Within DFT (PBEsol), Rb2HgF4 (I4/mmm) (under an applied pressure of 2 GPa) is found to have a calculated band gap of 1.71 eV.

wurtzite cadmium(II) selenide was studied in PBE0, where its calculated band gap equals 2.09 eV. As measured, CdSe (P63mc) has a band gap of 1.73 eV (bulk).

HfGeZrTiO8 (I-4) (ε_biax = +2.4% in the (001) plane, all other strains zero) was studied in r2SCAN meta-GGA, where its mean electron mass equals 2.80 electron masses.

Ti2CuAl (Pmmm) was studied in WC, where its density of states within about 0.2 eV of the Fermi level equals 1.016 states/eV per atom.

La6ZnGeC2 (P4/mmm) was studied in DFT (PBEsol), where its density of states within about 0.2 eV of the Fermi level equals 0.969 states/eV per atom.

An atomically thin sheet of InGaSTe2 (constrained to the InSbSTe2 lattice) was studied in PET-OMAD-S (machine-learned potential), where its lowest optical phonon at the zone centre (negative if imaginary) equals -54.69 cm⁻¹.

Within B3LYP, In2AlN3 (P3m1) is found to have a calculated smallest direct gap of 1.875 eV.

t-hafnium dioxide was studied in WC, where its volume equals 10.9 Å³ per atom. In experiments on HfO2 (P21/c), the volume is 11.53 Å³/atom (diffraction).